Simulation summary

Compound & Space group & Case & Theory & Volume [Å³/atom] & measured \\
\hline
YScN2 & P4/mmm & - & DFT-LDA & 13 & - \\
niobium aluminum carbide (Nb₃AlC₂) & P6₃/mmc, #194 & - & DFT (PBE) & 14 & - \\
Ge2Si3 & R3m & - & DFT (PBEsol) & 21 & - \\
Fe₃GeS₄O & P-6m2, #187 & +2.4% biaxial strain in the (0001) plane & DFT (PBE) & 18 & - \\
ordered In₀.₅Ga₀.₅N & P3m1, #156 & at 6 GPa & PET-MAD-S 1.6 (machine-learned potential) & 13 & - \\
mercury zinc sulfide (Hg₆ZnS₇) & I-4m2, #119 & - & DFT-LDA & 24 & - \\
Sr3Hf2SnO9 & P-3m1 & -0.8% biaxial strain in the (0001) plane & PET-OMAD-S (machine-learned potential) & 13 & - \\
yttrium zirconium sulfide (YZrS₂) & R-3m, #166 & - & DFT (PBE) & 19 & - \\
Ba2SnPbO6 & Fm-3m & +1.6% biaxial strain in the (110) plane & DFT (PBEsol) & 15 & - \\
zirconia (ZrO₂) & Fm-3m, #225 & - & AM05 & 11 & volume = 11.34 Å³/atom (diffraction) \\
TaNb4C5 & P-6m2 & - & DFT (PBEsol) & 11 & - \\
cadmium indium aluminum oxide (CdInAlO₄) & Imma, #74 & +1.2% biaxial strain in the (001) plane & PET-OMat-S (machine-learned potential) & 13 & - \\
indium gallium aluminum nitride (InGaAlN₃) & Cm, #8 & -1.5% biaxial strain in the (001) plane & DFT (PBEsol) & 12 & - \\
wurtzite MgTe & P63mc & - & r2SCAN meta-GGA & 34 & volume = 33.00 Å³/atom (diffraction) \\
scandium silicide (ScSi₃) & Pm-3m, #221 & - & PET-OMat-S (machine-learned potential) & 16 & - \\
CdSiN₂ & R3m, #160 & at 16 GPa & MACE-MPA-0 (machine-learned potential) & 11 & - \\
potassium sodium niobate (KNaNb₂O₆) & R3m, #160 & - & SevenNet-0 (machine-learned potential) & 13 & - \\
W4S5Se3 & P3m1 & - & GFN1-xTB (tight binding) & 18 & - \\
GeMnO₃ & R-3, #148 & - & rev-vdW-DF2 & 13 & GeMnO3 (Pbca): volume = 12.07 Å³/atom (diffraction) \\
Nb₄CN₃ & Imm2, #44 & +3.6% uniaxial strain along [010] & MACE-MPA-0 (machine-learned potential) & 11 & - \\
Ba3TiO5 & I4/mcm & - & DFT (PBE) & 18 & - \\
Hf₃GeO₈ & P-43m, #215 & -1% biaxial strain in the (111) plane & SevenNet-l3i5 (machine-learned potential) & 11 & - \\
tin dioxide (SnO₂) & Fd-3m, #227 & - & PET-OMAD-S+D3(BJ) (machine-learned potential) & 29 & SnO2 (P42/mnm): volume = 11.92 Å³/atom (diffraction) \\
sodium cerium yttrium selenide (Na₂CeYSe₄) & C2/m, #12 & - & MACE-MPA-0 (machine-learned potential) & 27 & - \\